| Crystal | Symmetry | System | Method | Remark | Result | measured |
|---|---|---|---|---|---|---|
| tetragonal MnGaGe | P4/nmm, No. 129 | - | vdW-DF | - | density of electronic states g(E) within roughly 0.2 eV on either side of the Fermi level 0.539 states/eV per atom; spin polarization near EF 31.58 %; maximum spin magnetic moment on a single atom 2.603 μB | ordered moment = 1.66 μB (Cu2Sb type, for Mn, M(I) site) |
| tetragonal Zr8AlGa | P4/m, No. 83 | - | r²SCAN+SOC | - | density of electronic states g(E) within roughly 0.2 eV on either side of the Fermi level 1.178 states/eV per atom | - |
| fcc palladium | - | +0.8% biaxial strain in the (110) plane | PBEsol | - | density of electronic states g(E) within roughly 0.2 eV on either side of the Fermi level 2.232 states/eV per atom; average vF 2.960 10⁵ m/s; polarization-averaged intraband plasma energy 7.426 eV; directionally averaged resistivity–mean free path product 4.088 10⁻¹⁶ Ω m²; elastic strain energy 1.579 meV per atom; average in-plane stress (σxx + σyy)/2 (tensile > 0) 2.185 GPa | unstrained Pd (Fm-3m): plasma energy = 5.46 eV (Drude fit by eye to infrared optical constants) |
| orthorhombic Sn2GeSi | Fmm2, No. 42 | -1.5% biaxial strain in the (100) plane, other dimensions held | r²SCAN | - | density of electronic states g(E) within roughly 0.2 eV on either side of the Fermi level 0.071 states/eV per atom; elastic strain energy 5.508 meV per atom; average in-plane stress (σxx + σyy)/2 (tensile > 0) -1.965 GPa | - |
| orthorhombic CoSi (cobalt monosilicide) | Immm, No. 71 | - | WC | - | density of electronic states g(E) within roughly 0.2 eV on either side of the Fermi level 0.563 states/eV per atom; average vF 2.879 10⁵ m/s | - |
| rhombohedral LaNiZnAl | R3m, No. 160 | - | OFR2 | - | density of electronic states g(E) within roughly 0.2 eV on either side of the Fermi level 0.815 states/eV per atom; average vF 3.015 10⁵ m/s | - |
| Nb2Ta | C2/m | - | r²SCAN | - | density of electronic states g(E) within roughly 0.2 eV on either side of the Fermi level 1.392 states/eV per atom; average vF 4.799 10⁵ m/s | - |
| tetragonal HfZr3Pd2 | P4mm, No. 99 | at 8 GPa | PBEsol | - | density of electronic states g(E) within roughly 0.2 eV on either side of the Fermi level 0.629 states/eV per atom | - |
| hexagonal AuCoTe2 | P63/mmc, No. 194 | - | r²SCAN+rVV10 | doubtful | density of electronic states g(E) within roughly 0.2 eV on either side of the Fermi level 0.406 states/eV per atom | - |
| hexagonal NaRh3B | P6/mmm, No. 191 | on the lattice of NaPt3B | LDA | - | density of electronic states g(E) within roughly 0.2 eV on either side of the Fermi level 1.129 states/eV per atom | - |
| cubic ScAgPb | F-43m, No. 216 | - | HSE06 | - | density of electronic states g(E) within roughly 0.2 eV on either side of the Fermi level 0.103 states/eV per atom | - |
| cubic Cr3Si (trichromium silicide) | Fm-3m, No. 225 | - | LDA | - | density of electronic states g(E) within roughly 0.2 eV on either side of the Fermi level 0.960 states/eV per atom; average vF 2.967 10⁵ m/s; maximum spin magnetic moment on a single atom 0.000 μB | - |